Computed values

- Ga₃AlN₃P (P3m1): PBEsol volume 13 Å³/atom
- Na₃TeO₃F₃ (R3), at 3 GPa: r2SCAN lowest optical phonon at the zone centre (negative if imaginary) 140.6 cm⁻¹
- BaCa₃O₄ (Cmmm): TPSS volume 16 Å³/atom
- MgPo (F4̄3m): PBEsol+SOC bulk modulus 29 GPa
- In₄S₄TeSe (C2/m): PET-MAD-S 1.6 (machine-learned potential) volume 26 Å³/atom
- B₄PBiSb₂ (R3m): rSCAN hole mass (harmonic mean over directions) 0.197 m_e
- SrMgAg₅ (I4̄m2), +0.75% uniaxial strain along [001]: HSE06 density of states within about 0.2 eV of the Fermi level 0.369 states/eV per atom, energy relative to the unstrained cell 0.318 meV/atom, uniaxial stress, positive in tension 0.560 GPa
- Hg3ZnSeS2Te (Cm): LDA elastic Debye temperature 171.2 K
- SrCaBr2 (R-3m), +3% uniaxial strain along [1-100], other dimensions held: PBEsol (remark: without LO-TO splitting) top optical phonon 154 cm-1
- LuCo₂B₂ (Fddd): HSE06 density of states within about 0.2 eV of the Fermi level 0.282 states/eV per atom
- SrCa₃Au₂Sb₂ (P4̄m2): PET-OMAD-S (machine-learned potential) volume 26 Å³/atom
- delafossite CuAlO2 (R-3m), +3% biaxial strain in the (10-10) plane: PBEsol volume 10 Å³/atom; vs expt.: unstrained CuAlO2 (R-3m): volume = 10.04 Å³/atom (diffraction)